Simulation summary

compound; symmetry; system; functional; remark; result; experiment
Mn2P2S3Se3; R3; -; rev-vdW-DF2; -; largest spin moment on one atom 4.141 μB; MnPS1.5Se1.5 (alloy, layered rhombohedral, MnPSe3 type, R-3): ordered moment 4.37 μB (for Mn, 15 K, neutron magnetic PDF)
Hf1 Se6 Ti1 Zr1; -; 2D slab, in-plane ε_xx = ε_yy = +1.2%; vdW-DF-cx; -; electron affinity 5.40 eV; -
MoNi4; I4/m; -; PBEsol; -; "density 9.793 g/cm³; mean distance to the nearest neighbour 2.500 Å; lattice constant a 5.652 Å; lattice constant c 3.511 Å; mean distance from the Mo site to its 12 nearest neighbours 2.515 Å"; a = 5.72, c = 3.56 Å (D1a)
half-Heusler NiTiSb; -; -; PBEsol; -; formation energy -0.54 eV per atom; -
Bi3 Se1 Te2; #156; biaxial ε_∥ = -0.5%, (0001) plane; PBE+D3(BJ); -; strain normal to the (0001) plane 0.563 %; -
La3 Ni4 Si4; #71; biaxial ε_∥ = +0.5%, (001) plane; PBEsol; -; volume 18.0 Å³ per atom; -
indium (In); #166; -; PBE; doubtful; density of states within about 0.4 eV of the Fermi level 0.463 states/eV per atom; -
In6 N5 P1; #157; -; PET-OMAD-S (machine-learned potential); -; volume 16.9 Å³ per atom; -
Zn2STe; P-4m2; -1.5% biaxial strain in the (110) plane; rev-vdW-DF2; -; computed band gap 0.74 eV; unstrained ZnS0.5Te0.5 (alloy): band gap 2.36 eV
In1 Sb3 Te6; #160; -; PET-MAD-S 1.6 (machine-learned potential); doubtful: it includes the strain energy of another functional's geometry; formation energy -0.20 eV per atom; -
ordered Sn0.2Ge0.8Se0.2Te0.8; #8; -; PET-OMAD-S (machine-learned potential); -; "shear modulus (Hill average) 23.84 GPa; Young's modulus (Hill average) 59.23 GPa; Poisson's ratio (Hill average) 0.242; longitudinal speed of sound in a polycrystal 3.329 km/s; transverse speed of sound in a polycrystal 1.943 km/s; elastic Debye temperature 215.9 K"; -
NaGa4; I4/mmm; -0.5% uniaxial strain along [001]; AM05; -; "density of states within about 0.2 eV of the Fermi level 0.206 states/eV per atom; energy relative to the unstrained cell 0.149 meV/atom; uniaxial stress, positive in tension -0.578 GPa"; -
ordered InGa0.5Al0.5O3; #146; P = 6 GPa; HSE06@PBE; -; computed band gap 4.00 eV; -
rutile (titanium dioxide); -; -; SevenNet-0 (machine-learned potential); -; energy relative to the Pnma structure 20.99 meV/atom; -
Ge3Si3N8; R-3m; +1.5% biaxial strain in the (0001) plane, other dimensions held; PBE; -; "hole mass (harmonic mean over directions) 0.844 m_e; energy relative to the unstrained cell 7.890 meV/atom; mean in-plane stress, positive in tension 9.474 GPa"; -
CdZnO2; P3m1; +2.25% biaxial strain in the (0001) plane; PET-OMat-S (machine-learned potential); -; "energy relative to the unstrained cell 6.377 meV/atom; mean in-plane stress, positive in tension 2.993 GPa"; -
ordered Hf0.5Ti0.5S2; #115; -; PW91; doubtful: the gap is so narrow that the bands may be inverted; hole mass (harmonic mean over directions) 0.280 m_e; -
lithium metasilicate (Li2SiO3); #36; (001) biaxial strain, ε_∥ = -3.6%, ε_⊥ = 0; LDA; -; computed smallest direct gap 5.924 eV; -
Mn6InSb; P-6m2; spins ferromagnetic; PBE; -; formation energy 0.19 eV per atom; -
Al3 N4 Y1; #12; -; PBE; -; hole mass (harmonic mean over directions) 0.542 m_e; -
B4 N3 Sb1; #25; -; GFN1-xTB (tight binding); -; density of states within about 0.2 eV of the Fermi level 0.135 states/eV per atom; -
strontium cerate (SrCeO3); #156; biaxial ε_∥ = +2.4%, (0001) plane; B3LYP; -; computed smallest direct gap 3.597 eV; -
B1 C1 In1; #187; -; LDA; -; mean Fermi velocity 6.881 10⁵ m/s; -
Sb4Se3Te3; Pmn21; -0.5% biaxial strain in the (010) plane; PBE+D3(BJ); -; "longest distance from Sb to its first shell of neighbours 3.559 Å; strain normal to the (010) plane 0.501 %"; -